First-principles data

- intermetallic TaRu₇ (space group P6̄m2): PBEsol enthalpy of formation -0.1 eV per atom
- LaPt₂Ge₂ (lanthanum platinum germanide) (space group P2₁/c), (110)-oriented surface: r²SCAN surface energy per unit area 1.2 J/m2
- AsCsNiO₄ (space group R3̄): r²SCAN+U maximum local magnetic moment 1.72 Bohr magnetons, net magnetization 0.00 T, FM stabilisation energy against the most favourable competing order -5 meV per magnetic atom
- intermetallic TiNiIr₂ (space group P4/mmm), neutral vacant Ti site: r²SCAN with the RPA's correction formation energy of a neutral Ti vacancy including the random phase approximation correction 4.79 eV
- CaGeMgO₄ olivine: HSE06 HSE06 Fermi surface complexity factor for electrons 1, HSE06 electron effective mass along the lightest direction 0.40 m₀, HSE06 electron effective mass along the heaviest direction 0.46 m₀, smallest HSE06 direct gap between the first and second conduction bands near the band edge 1.2 eV, assured electron Fermi-surface complexity factor Nv*K* at the HSE06 level 1, assured electron density-of-states effective mass (HSE06) 0.43 m₀
- arsenopyrite-type AsOsS: QSGW theoretical energy band gap 1.8 eV; vs measured: band gap = 1.3 eV (powder, 300 K, optical)
- wurtz-stannite CdCu₂S₄Sn: r²SCAN shear modulus μ 25 GPa, Young's modulus E 68 GPa
- YTiSi (yttrium titanium silicide) (space group P4/nmm), (001)-oriented surface: r²SCAN+rVV10 surface energy per unit area 1.0 J/m2
- Nb₂SiTe₄ (space group P1̄): r²SCAN+D4 ρ_calc 6.58 g/cm³, decomposition energy (negative if stable) -29 meV/atom
- NdNiB5O10 (space group P21/c): r²SCAN volume per atom 9 A^3/atom; vs measured: volume = 9.06 Å³/atom (diffraction)
- FeTe₂ (iron telluride) (space group Pnnm): LAK enthalpy of formation 0.0 eV per atom; vs measured: FeTe2 (ε, Pnnm): formation enthalpy = -17.3 kcal/mol (298 K)
- Ir₂Zn₂B (iridium zinc boride) (space group Cmcm): r²SCAN shear modulus μ 84 GPa, Young's modulus E 222 GPa
- Nb5N6 (space group P63/mcm), (11-20) surface: r²SCAN work function Φ 3.7 eV
- Cs₄Mg₃Cl₁₀ (cesium magnesium chloride) (space group Cmce): r²SCAN+rVV10 volume per atom 29 A^3/atom
- chalcopyrite MgP₂Sn: HSE06 valence-band Nv*K* at the HSE06 level 1.1, HSE06 hole effective mass along the lightest direction 0.53 m₀, HSE06-calculated hole mass mh along the highest-mass direction 0.68 m₀, minimum vertical separation between the two highest valence bands near the VBM (HSE06) 0.04 eV, assured valence-band Fermi surface complexity factor Nv*K* from HSE06 1.1, assured hole DOS mass mdh calculated with the HSE06 hybrid functional 0.68 m₀
- intermetallic Sr₂Rh₃ (space group Cmce): r²SCAN (remark: another defect is cheaper) ΔE for the lowest-energy site swap of two unlike atoms 3.75 eV
- AlBBaO₄ (space group Cm), Co on the Al site: r²SCAN, against HSE06's band edges EC − ED 4.39 eV, acceptor transition level relative to the valence band maximum 2.96 eV, depth ΔE of the deepest defect level from the closer of Ec and Ev 2.96 eV
- Na₂O₄SiZn (space group Pc): r²SCAN+rVV10 ρ_calc 3.43 g/cm³, decomposition energy (negative if stable) -18 meV/atom, E_coh 4.89 eV per atom; vs measured: density = 3.4 g/cm³ (single crystal)
- B₄C (space group Cm), Pd on the B site: the study of a defect (r²SCAN, against HSE06's band edges) defect formation energy at mid-gap under the most favorable growth conditions 4.54 eV
- HgCd3Te4 (space group I-42m), (110) surface: r²SCAN surface energy per unit area 0.2 J/m2
- Ca₂NiO₆Te (space group P2₁/c): r²SCAN+U enthalpy of formation -2.2 eV per atom
- tetragonal TlInTe2 (space group I4/mcm): r²SCAN volume per atom 34 A^3/atom; vs measured: volume = 32.38 Å³/atom (diffraction)
- NaO₇P₂Sc (space group P2₁/c): r²SCAN+rVV10 net magnetic moment μ 0.0 Bohr magnetons per atom
- intermetallic SrNi₂Ga₂ (space group I4/mmm): r²SCAN Wulff-shape surface energy Σγ_hkl A_hkl/ΣA_hkl 1.00 J/m2, dominant facet family's share of the equilibrium crystal shape (ECS) area 38 %, flatness of the crystal's equilibrium form 1.146, elongation of the crystal's equilibrium form 1, Wulff crystal sphericity 0.95, formation energy of a 5 nm nanoparticle -0.252 eV per atom
- TlTaWO6 (space group Ima2): DD-r²SCANH with spin-orbit coupling theoretical energy band gap 5.2 eV
- intermetallic Pt₄Cu (space group I4/m): r²SCAN bulk modulus B0 250 GPa
- Ca23MgSn4O32 (space group Cmmm): r²SCANh enthalpy of formation -3.0 eV per atom
- La₂Ni₉Sb (lanthanum nickel antimonide) (space group Cmmm): r²SCAN enthalpy of formation -0.3 eV per atom
- Ca3Bi2Te6 (space group R-3m), compare: mixture: LDA theoretical LDA band gap 0.71 eV
- tetradymite (Bi₁₄S₈Te₁₃) (space group R3̄): r²SCAN+rVV10 enthalpy of formation -0.3 eV per atom
- HLa₄Pd₈Pt₁₂Si₁₂ (space group Pm), no spin: r²SCAN ρ_calc 10.88 g/cm³, E_coh 5.62 eV per atom, density of states at the Fermi level 0.278 per eV per atom
- intermetallic Sc₆MnRu₅ (space group Immm), (101)-oriented surface: r²SCAN surface energy per unit area 1.9 J/m2